Computed values

At the r2SCAN-L level, B11 AgTi (space group P4/nmm, No. 129) shows a mean atomic volume of 17.4 Å3/atom. Experimentally, AgTi (P4/mmm) has a volume of 17.17 Å³/atom (diffraction). According to r2SCAN+D4, O₂₁Se₆Sr₄V₂ (space group Fdd2, No. 43) has a mean atomic volume of 14.7 Å3/atom. In the lab, O21Se6Sr4V2 (Fdd2) shows a volume of 14.90 Å³/atom (296 K, diffraction). At the rVV10 level, Pt2Si (space group I4/mmm) shows a mean atomic volume of 16.3 Å3/atom. When it is measured, the volume is 15.49 Å³/atom (diffraction). At the PBE0 level, chalcopyrite P₂SnZn shows a mean atomic volume of 22.7 Å3/atom. According to BLYP, AlB2-type B₂Cr has a mean atomic volume of 8.0 Å3/atom. When it is measured, the volume is 7.82 Å³/atom (diffraction). According to r2SCAN-L, rhombohedral F₃Ti has a mean atomic volume of 14.1 Å3/atom. In the lab, it shows a volume of 14.53 Å³/atom (diffraction). According to r2SCAN0, aragonite-type CO₃Pb has a mean atomic volume of 13.3 Å3/atom. As measured, it has a volume of 13.54 Å³/atom (diffraction). At the GGA-PBEsol level, FeB-type BMn shows a mean atomic volume of 8.1 Å3/atom. In experiments on BMn (Pnma), the volume is 8.58 Å³/atom (diffraction).